{"compound": "AsGa3N4", "space_group": "R3m", "method": "PET-OMat-S (machine-learned potential)", "mean atomic volume [Å³ per atom]": 12.8}
{"compound": "Ti6InGaN2", "space_group": "Fm-3m", "method": "optB88-vdW", "mean atomic volume [Å³ per atom]": 14.3}
{"compound": "Cs2TiBr5I", "space_group": "I4mm", "system": "+1% biaxial strain in the (110) plane", "method": "r2SCAN+rVV10", "mean atomic volume [Å³ per atom]": 35.1}
{"compound": "Hf2MoRu", "space_group": "P4/mmm", "method": "vdW-DF2", "mean atomic volume [Å³ per atom]": 18.7}
{"compound": "CuHg2GaTe4", "space_group": "I-4", "method": "DFT-LDA", "mean atomic volume [Å³ per atom]": 29.9}
{"compound": "strontium molybdate", "space_group": "C2/c", "method": "MACE-MPA-0 (machine-learned potential)", "mean atomic volume [Å³ per atom]": 15.3, "lab value": "SrMoO4 (I41/a): volume = 14.59 Å³/atom (diffraction)"}
{"compound": "CaLa2Se3", "space_group": "P-3m1", "method": "DFT-LDA", "mean atomic volume [Å³ per atom]": 26.0}
{"compound": "ZrRhPdAu", "space_group": "Pmmm", "method": "r2SCAN+SOC", "mean atomic volume [Å³ per atom]": 16.2}